## Pt2NbSi3 (Pmc2_1)
DFT-LDA results
density of states within about 0.4 eV of the Fermi energy: 0.303 states/eV per atom

## Ni3Pd3GeSi2 (P-6), under biaxial strain of -3% in the (0001) plane
revTPSS results
calculated band gap: 0.00 eV

## Ga7PAs5Sb (R3m)
GFN1-xTB (tight binding) results
VRH shear modulus G: 26.68 GPa
VRH Young's modulus: 69.37 GPa
elastic constant C11: 95.86 GPa
elastic constant C12: 43.04 GPa
elastic constant C13: 32.72 GPa
elastic constant C33: 111.2 GPa

## Cu3SbSe4 (R3m), at 1.5 gigapascals
DFT (PBE) results
cell volume per atom: 22.9 Å^3/atom
experiment: Cu3SbSe4 (I-42m) at ambient pressure: volume = 22.59 Å³/atom (diffraction)

## SnSiS2Se2, sheet
PBEsol+D3(BJ) results
remark: doubtful
E_vac − E_CBM: 5.42 eV

## elpasolite YNaCs2Br6 (Fm-3m)
HSE06 hybrid DFT results
calculated lowest direct band-gap energy E_dir: 5.526 eV

## Pb3S2Se (I4/mmm), under biaxial strain of +0.8% in the (001) plane
DFT (PBE) results
strain along the (001) plane normal: -0.192 %

## MgSnO2 (Pmc21)
DFT (PBEsol) results
calculated lowest direct band-gap energy E_dir: 1.146 eV

## InAg2Lu (Fm-3m)
PET-OMat-S (machine-learned potential) results
formation energy from the elements: -0.33 eV/atom

## iron(III) vanadate-II, +2.25% shear deformation between [010] and [001]
DFT (PBEsol) results
magnetic moment: 0.80 μ_B/atom

## TiCaSrO4 (I4mm)
DFT-LDA results
calculated band gap: 1.81 eV

## NbZrHf2O8 (Pmm2)
DFT-LDA results
remark: doubtful
density of states within about 0.4 eV of the Fermi energy: 0.307 states/eV per atom

## Pt2Co3Fe5 (R-3m)
RPBE results
density of states within about 0.2 eV of the Fermi energy: 1.143 states/eV per atom
spin polarization P close to the Fermi level: -73.13 %
maximum local spin moment: 2.892 μB

## ordered W0.5Mo0.5S2 (P-6m2)
rev-vdW-DF2 results
formation energy from the elements: -1.00 eV/atom

## WMo3Te8 (Imm2), -2.4% biaxial strain in the (001) plane
optB88-vdW results
me*: 0.47 m₀

## L10 FeNi (P4/mmm), at 10 gigapascals
DFT (PBE) results
calculated band gap: 0.00 eV

## cubic perovskite rubidium triiodoplumbate
DFT-LDA results
K0: 20 GPa

## HfZr2O6 (P-3m1), at 10 gigapascals
GW (G0W0@PBE) results
calculated band gap: 4.98 eV

## Si5C3Ge2 (I-4m2), +3.6% uniaxial strain parallel to [001]
DFT (PBEsol) results
average lateral strain: -1.263 %

## hcp Fe (P63/mmc), +3.38% shear strain between [1-100] and [11-20]
DFT-LDA results
mean nearest-neighbour distance: 2.350 angstrom
distance from iron to the closest atom in its first coordination shell: 2.350 angstrom
largest Fe–ligand distance in the first coordination shell: 2.442 angstrom

## PdNi6 (R-3), +2.25% shear strain between [1-100] and [0001]
MEAM (force field) results
E_strained − E_unstrained: 1.273 meV per atom
shear stress τ: 1.578 GPa

## AgCu5Sn2 (Pm)
PET-MAD-S 1.6 (machine-learned potential) results
K0: 107 GPa

## GaAl7N8 (P3m1)
PBE0@PBE results
calculated lowest direct band-gap energy E_dir: 5.352 eV

## hexagonal WC (P-6m2), on the lattice of WN
r2SCAN meta-GGA results
density of states within about 0.2 eV of the Fermi energy: 0.140 states/eV per atom

## VHf3N4 (R-3m), at 1.5 GPa
r2SCAN meta-GGA results
density of states within about 0.2 eV of the Fermi energy: 0.432 states/eV per atom

## AlIn2P3 (P3m1), under biaxial strain of +2% in the (11-20) plane
DFT (PBE) results
strain along the (11-20) plane normal: -1.185 %

## CdGe2SnTe5 (P3m1)
DFT (PBE) results
calculated band gap: 0.00 eV

## ordered SnSe0.5S1.5, 2D sheet, isotropic in-plane strain of +1.5%
PET-OMat-S (machine-learned potential) results
remark: without LO-TO splitting
highest optical phonon frequency at Γ: 321 cm^-1

## CuBr, sheet, on the lattice of CuI
DFT (PBEsol) results
E_vac − E_CBM: 3.72 eV

## MgCd2S3 (Imm2), on the lattice of MgCd2Se3
DFT (PBEsol) results
me*: 0.15 m₀

## rocksalt lead monoselenide
SCAN results
formation energy from the elements: -0.57 eV/atom
experiment: formation enthalpy = -102.9 kJ/mol (298 K)

## AlHf2Be2Sb (P-6m2), under biaxial strain of -1.6% in the (0001) plane
DFT-LDA results
cell length a: 3.853 angstrom
unit-cell parameter c: 7.165 angstrom
calculated density: 9.439 g/cm³
mean nearest-neighbour distance: 2.419 angstrom
distance from hafnium to the closest atom in its first coordination shell: 2.807 angstrom
largest Hf–ligand distance in the first coordination shell: 2.907 angstrom